Calculated properties

r²SCAN gives InAuSb2 (Pmm2) an average volume per atom of 25.2 A^3/atom.

vdW-DF gives rhombohedral potassium bifluoride (R-3m, No. 166) an average volume per atom of 18.0 A^3/atom. Measurements on KHF2 (I4/mcm) find a volume of 13.68 Å³/atom (diffraction).

HSE gives tetragonal SnPt5Si (P4/mmm, No. 123) an average volume per atom of 15.8 A^3/atom.

HSE gives orthorhombic Cu2BaGeSe4 (I222, No. 23) (+1.5% biaxial strain in the (001) plane) an average volume per atom of 26.8 A^3/atom.

r²SCAN predicts that tetragonal Au2Ta3 (I4/mmm, No. 139) has an average volume per atom of 17.6 A^3/atom.

PET-OMat-S (machine-learned potential) predicts that rhombohedral GaMn3Hf2 (R-3m, No. 166) has an average volume per atom of 14.6 A^3/atom.

r2SCAN+rVV10 gives trigonal ZnCdSnO3 (P-3m1, No. 164) an average volume per atom of 12.7 A^3/atom.

PET-OMAD-S+D3(BJ) (machine-learned potential) gives tetragonal Ca2GeSiN4 (I-4, No. 82) an average volume per atom of 12.1 A^3/atom.

SevenNet-0 (machine-learned potential) gives orthorhombic ZnCs2O2 (Ibam, No. 72) an average volume per atom of 23.6 A^3/atom.

PET-OMat-S (machine-learned potential) predicts that SrRu2GeAs (I4mm) (+1% biaxial strain in the (001) plane) has an average volume per atom of 20.0 A^3/atom.

GGA-PBEsol predicts that tetragonal MnPtCaSi2 (I-4m2, No. 119) has an average volume per atom of 16.2 A^3/atom.

DFT-LDA predicts that tetragonal ZnSr2S2F2 (P-4m2, No. 115) has an average volume per atom of 17.8 A^3/atom.

PBEsol0+SOC predicts that rhombohedral HgCd4Se5 (R3m, No. 160) (at 2 GPa) has an average volume per atom of 27.0 A^3/atom.

PET-OMAD-S+D3(BJ) (machine-learned potential) predicts that Cs4Sn4BrCl11 (Pm) has an average volume per atom of 29.3 A^3/atom.

LAK predicts that tetragonal HgCa2P2 (I4/mmm, No. 139) has an average volume per atom of 27.9 A^3/atom.

PET-OMAD-S+D3(BJ) (machine-learned potential) gives orthorhombic selenium dioxide (Pmc2_1, No. 26) (+3% uniaxial strain along [010]) an average volume per atom of 13.6 A^3/atom. Experimentally, unstrained SeO2 (P42/mbc) has a volume of 14.58 Å³/atom (139 K, diffraction).

r²SCAN predicts that tetragonal AlGa2P3 (I-4m2, No. 119) (+1% biaxial strain in the (001) plane) has an average volume per atom of 20.5 A^3/atom.

r²SCAN gives BaSrCa2Sb2O (I4mm) (-2.4% biaxial strain in the (001) plane) an average volume per atom of 28.4 A^3/atom.

HSE06+D3 gives HfS2 (R-3m) (at 1.5 GPa) an average volume per atom of 21.9 A^3/atom.

r²SCAN predicts that hexagonal NaTe (P6_3/mmc, No. 194) has an average volume per atom of 32.0 A^3/atom.

GGA-PBEsol gives SrMgZnAl2 (Imm2) an average volume per atom of 22.2 A^3/atom.

r2SCAN-L gives tetragonal Ta2TiSi2 (P4/mbm, No. 127) an average volume per atom of 15.4 A^3/atom.

r²SCAN gives alpha-tellurium dioxide (P4_12_12, No. 92) (-1.2% uniaxial strain along [100]) an average volume per atom of 15.0 A^3/atom. When unstrained TeO2 (P41212) is measured, the volume is 14.66 Å³/atom (diffraction).

PET-MAD-S 1.6+D3(BJ) (machine-learned potential) predicts that monoclinic NbTaBaO6 (Cm, No. 8) (+1.5% uniaxial strain along [001]) has an average volume per atom of 15.6 A^3/atom.